Computed values

YCo3 (space group Cmcm), (001) surface by r2SCAN -> surface energy 1.56 J m-2
Y2CoMnO6 (space group P21/c) by r2SCAN -> atomic volume 10.9 Å³/atom
B20 RuGe by HSE06 -> computed minimum direct energy gap 0.71 eV [experimental value: band gap = 0.15 eV (B20 cubic, ceramic, electrical resistivity)]
MgCdSn2P4 (space group I-4), (001) surface by r2SCAN (remark: may be polar) -> surface energy 0.88 J m-2
NaScTiO4 (space group Pnma) by derived from HSE06, and from the study of doping limits (r2SCAN+rVV10, against HSE06's band edges) -> separation of the n-type and p-type Fermi-level pinning energies 1.35 eV
NaSrBi2 (space group P4/mmm) by r2SCAN+rVV10 -> atomic volume 30.9 Å³/atom
Sr2Pt2Cu (space group Immm), (001) face by learned potential, on a structure that it relaxed and DFT didn't -> E_ads(H) from an ML potential on its own relaxed geometry without DFT relaxation -0.25 eV
NaLiCdO2 (space group C2/m) by r2SCAN -> magnetic moment per atom 0.00 μB/atom